According to TPSSh, chalcopyrite AgInS2 (I-42d) has a calculated direct band gap of 1.211 eV. In the lab, it shows a band gap of 1.87 eV (chalcopyrite, 300 K). At the DFT-HSE06 level, rhombohedral LaGaO3 (+3.6% [1-100] uniaxial strain, lateral dimensions fixed) shows a calculated direct band gap of 5.057 eV. In experiments on unstrained LaGaO3 (orthorhombic perovskite, Pnma), the band gap is 4.4 eV. According to DFT-HSE06, tetragonal BaCu2S2 (No. 141) has a calculated direct band gap of 2.724 eV. Experiment gives BaCu2S2 (α, Pnma) a band gap of 2.3 eV. At the rSCAN level, monoclinic AuPS2 (No. 8) shows a calculated direct band gap of 0.862 eV. At the DFT-HSE06 level, trigonal GeBi4Te7 (No. 164) (-2.4% [11-20] uniaxial strain, lateral dimensions fixed) shows a calculated direct band gap of 0.860 eV. In experiments on unstrained GeBi4Te7 (layered, alternating Bi2Te3 quintuple and GeBi2Te4 septuple layers, PbBi4Te7 type, P-3m1), the band gap is 0.17 eV (single crystal, 23 K, ARPES). According to DFT-HSE06, SrAgSb (P63mc) (on the lattice of CaAgSb) has a calculated direct band gap of 1.247 eV. At the DFT-HSE06 level, rhombohedral La2O3 (No. 167) shows a calculated direct band gap of 5.501 eV. In experiments on La2O3 (C-form, Ia-3), the optical gap is 5.6 eV (film, onset of strong absorption, UV absorption edge). According to DFT-HSE06, monoclinic YAgSn2S4 (No. 10) (-2% [001] uniaxial strain) has a calculated direct band gap of 1.264 eV. According to DFT-HSE06, rhombohedral GaAl2B2P5 (No. 160) has a calculated direct band gap of 1.718 eV. According to rVV10, SnCdSeTe (P63mc) has a calculated direct band gap of 0.520 eV. According to PBE0+SOC, trigonal Ba3HfSnPbO9 (No. 156) (in the Ba3HfTiSnO9 lattice) has a calculated direct band gap of 4.536 eV. According to DSH, cubic Ba2GaNbO6 (No. 225) has a calculated direct band gap of 5.765 eV. According to DFT-HSE06, Pb5ZnS6 (P-3m1) (on the lattice of Pb5CdS6) has a calculated direct band gap of 0.947 eV. At the DFT-HSE06 level, monoclinic BaIn2TeSe3 (No. 5) ((100) biaxial strain, ε = -2%) shows a calculated direct band gap of 2.582 eV. According to HSE03, cubic LiTl2AlCl6 (No. 225) has a calculated direct band gap of 5.073 eV. At the N12-SX level, Na2TlInBr4 (P2/m) (+3% uniaxial strain along [100]) shows a calculated direct band gap of 3.487 eV. At the DD-r2SCANH level, irarsite (IrAsS) (No. 198) shows a calculated direct band gap of 2.815 eV. At the DFT-HSE06 level, InGaAl3N5 (R3m) shows a calculated direct band gap of 2.446 eV. According to DFT (LDA), R-Nb2O5 (+2% [010] uniaxial strain, lateral dimensions fixed) has a calculated direct band gap of 2.543 eV. In experiments on unstrained Nb2O5 (orthorhombic, Pbam), the band gap is 3.5 eV. At the DSH level, tetragonal AgAl3Sb2Te2 (No. 115) shows a calculated direct band gap of 1.718 eV. At the mTASK level, tetragonal Al2AsSb (No. 122) ((001) biaxial strain, ε = +1.2%) shows a calculated direct band gap of 2.249 eV. According to GLLB-SC, orthorhombic SrHfO3 (No. 63) ((001) biaxial strain, ε = -2%) has a calculated direct band gap of 6.962 eV. In the lab, SrHfO3 (Pnma) shows a band gap of 6.1 eV (film, spectroscopic ellipsometry). According to HSEsol, tetragonal Cu2AlBSe4 (No. 82) (+3% [001] uniaxial strain) has a calculated direct band gap of 2.669 eV, a strain energy of 3.882 meV atom⁻¹ and a uniaxial tensile stress (negative in compression) of 2.284 GPa. At the HISS+SOC level, Pb4Se2STe (Cm) (-1% uniaxial strain along [001]) (remark: doubtful: the k-points may have missed a band edge, or a crossing of bands) shows a calculated direct band gap of 0.782 eV.